{"formula": "In2AlP3", "sg": "I-4m2", "xc": "GFN1-xTB (tight binding)", "remark": "without LO-TO splitting", "highest zone-center phonon frequency [cm-1]": 365}
{"formula": "CaCuTiO4", "sg": "I4mm", "xc": "SevenNet-0 (machine-learned potential)", "remark": "without LO-TO splitting", "highest zone-center phonon frequency [cm-1]": 747}
{"formula": "Ge4PbC3", "sg": "P3m1", "xc": "PET-OMAD-S (machine-learned potential)", "remark": "without LO-TO splitting", "highest zone-center phonon frequency [cm-1]": 814}
{"formula": "ZnSc2S2Se2", "sg": "Cmm2", "case": "at the lattice parameters of ZnAl2S2Se2", "xc": "SevenNet-0+D3(BJ) (machine-learned potential)", "remark": "without LO-TO splitting", "highest zone-center phonon frequency [cm-1]": 364}
{"formula": "Sc2Te3", "case": "2D slab, uniaxial ε = -2% along the shortest lattice translation", "xc": "PBE", "remark": "without LO-TO splitting", "highest zone-center phonon frequency [cm-1]": 247}
{"formula": "AgAlTe2", "sg": "P-3m1", "case": "(0001) plane strained biaxially by +3%", "xc": "PBEsol", "remark": "without LO-TO splitting", "highest zone-center phonon frequency [cm-1]": 266}
{"formula": "CsSnBrCl2 perovskite", "sg": "P4/mmm", "xc": "PET-MAD-S 1.6 (machine-learned potential)", "remark": "without LO-TO splitting", "highest zone-center phonon frequency [cm-1]": 72}
{"formula": "SrCa2F6", "sg": "I4/mmm", "case": "(001) plane strained biaxially by -1%", "xc": "r2SCAN+D3(BJ)", "remark": "without LO-TO splitting", "highest zone-center phonon frequency [cm-1]": 424}
{"formula": "Mo2VN3", "sg": "Pmn21", "xc": "PET-OMat-S (machine-learned potential)", "remark": "without LO-TO splitting", "highest zone-center phonon frequency [cm-1]": 648}
{"formula": "cubic InAs", "sg": "F-43m", "experiment": "highest zone-centre phonon = 216.3 cm⁻¹ (Raman line scan)", "xc": "PBE", "remark": "without LO-TO splitting", "highest zone-center phonon frequency [cm-1]": 200}
{"formula": "BiSbSe3", "case": "2D slab, biaxial strain ε∥ = +1.5%", "xc": "PET-OMAD-S+D3(BJ) (machine-learned potential)", "remark": "without LO-TO splitting", "highest zone-center phonon frequency [cm-1]": 208}
{"formula": "Fe3Co2Pt", "sg": "P-3m1", "xc": "PET-OMat-S (machine-learned potential)", "remark": "without LO-TO splitting", "highest zone-center phonon frequency [cm-1]": 258}